Simulation summary

GGA-PBEsol predicts that BaTiO3 [R-3] (on the lattice of BaZrO3) has a low-frequency dielectric constant of 31.4. Experimentally, unstrained BaTiO3 (P4mm) has a static permittivity of 1700 (poled ceramic).

GGA-PBEsol predicts that GeO2 [C2] has a low-frequency dielectric constant of 5.3. When GeO2 (P42/mnm) is measured, the static permittivity is 14.5 (single crystal, in the basal plane, infrared reflectance).

GGA-PBEsol gives RaSrPd2O6 [P3m1] a low-frequency dielectric constant of 16.1.

r2SCAN meta-GGA gives CsSrH2F [P4/mmm] (at 0.5 GPa) a low-frequency dielectric constant of 13.7.

r2SCAN meta-GGA gives Ca3NF3 [P21/m] a low-frequency dielectric constant of 10.5.

GGA-PBEsol predicts that NaLuO2 [P63/mmc] (at 6 GPa) has a low-frequency dielectric constant of 13.0.

DFT-LDA gives ZrSn2O6 [P-31m] a low-frequency dielectric constant of 17.1.

r2SCAN meta-GGA gives InAl2P3 [Cc] a low-frequency dielectric constant of 10.5.